Simulation summary

Crystal	Symmetry	System	Method	Remark	Result	lab value
Si2GeO6	C2	-	DFT-PBE	doubtful	hole mass (harmonic mean over directions) 3.552 m_e	-
rock-salt MgS	Fm-3m	-	HSE06@PBE	-	computed band gap 3.84 eV	-
NiO	R-3m	-	rSCAN	-	largest spin moment on one atom 1.557 μB	ordered moment = 1.8 μB (NaCl type, rhombohedrally distorted, for Ni)
SnSi4C5	R3m	at 9 GPa	PET-MAD-S 1.6 (machine-learned potential)	-	lowest optical phonon at the zone centre (negative if imaginary) 99.95 cm⁻¹	-
ZrO2	Pca21	+1% biaxial strain in the (001) plane	DFT-PBE	-	computed smallest direct gap 3.903 eV	unstrained ZrO2 (monoclinic, P21/c): smallest direct gap = 5.3 eV (electron energy loss spectroscopy)
CdCl$_{2}$	R-3m	uniaxial ε_[11-20] = +2%, ε$_{⊥}$ = 0	PBE+D3(BJ)	-	static permittivity 7.1	-
InBAsSb	R3m	-	DFT (r2SCAN)	-	energy of formation 0.12 eV/atom	-
Al$_{2}$Cu$_{3}$Ni$_{3}$	P-4m2	-	DFT-PBEsol	-	lowest optical phonon at the zone centre (negative if imaginary) 153.3 cm⁻¹	-
Al$_{2}$InSb$_{3}$	Cm	ordered, space group Cm, 50% unlike pairs	DFT-PBE	-	volume 32.1 Å³/atom	-
Al$_{2}$YLaO$_{6}$	Imm2	-	AM05	-	volume 10.5 Å³/atom	-
rock-salt ZnO	-	ε$_{biax}$ = -0.8% in the (001) plane	GLLB-SC	-	mean electron mass 0.23 m_e	unstrained ZnO (P63mc): electron mass = 0.27 m_e (mean value)
In2PSb	P3m1	-	DFT-PBE	without LO-TO splitting	top optical phonon 278 cm-1	-
rock-salt LiBr	Fm-3m	-	PBE0	-	computed smallest direct gap 6.990 eV	band gap = 7.6 eV (rock salt, mostly low-temperature values)
Cu$_{2}$Au	I4/mmm	uniaxial [110] strain of -0.5%	DFT-PBEsol	-	volume 13.3 Å³/atom	-
Zn2SSe	P3m1	-	GW (G0W0 from PBE)	-	computed band gap 2.43 eV	-
GeBiSbS$_{4}$	I-4m2	-	DFT-PBE	-	volume 24.9 Å³/atom	-
YSc4GaN6	P4mm	-	DFT-PBE	doubtful: so small a gap may close between the k-points	computed band gap 0.10 eV	-
Ba2ZrTiSe6	Pmm2	at 3 GPa	DFT-PBE	-	lattice constant a 5.103 Å; lattice constant b 10.10 Å; lattice constant c 5.162 Å; density 5.540 g/cm³; mean distance to the nearest neighbour 2.696 Å; shortest distance from Zr to its first shell of neighbours 2.519 Å	-
ScGaO$_{3}$	R-3c	-	DFT-PBE	-	bulk modulus 143 GPa	-
vacancy-ordered double perovskite HfRb$_{2}$Cl$_{6}$	Fm-3m	-	PET-OMat-S (machine-learned potential)	-	volume 31.5 Å³/atom	-
VTi$_{2}$TaSi$_{4}$	Pmm2	at 16 gigapascals	LAK	-	computed band gap 0.00 eV	-
Ga2TeSe	-	sheet	hybrid DFT (HSE06)	-	computed band gap 2.09 eV	-
TiOHCl	Pmm2	under biaxial strain of +1.6% in the (001) plane, other dimensions fixed	MACE-MPA-0 (machine-learned potential)	-	energy relative to the unstrained cell 2.339 meV/atom; mean in-plane stress, positive in tension 1.736 GPa	-
Ge$_{4}$SSe$_{7}$	C2	under biaxial strain of +1.5% in the (010) plane, other dimensions fixed	DFT (r2SCAN)	-	energy relative to the unstrained cell 2.222 meV/atom; mean in-plane stress, positive in tension 0.828 GPa	-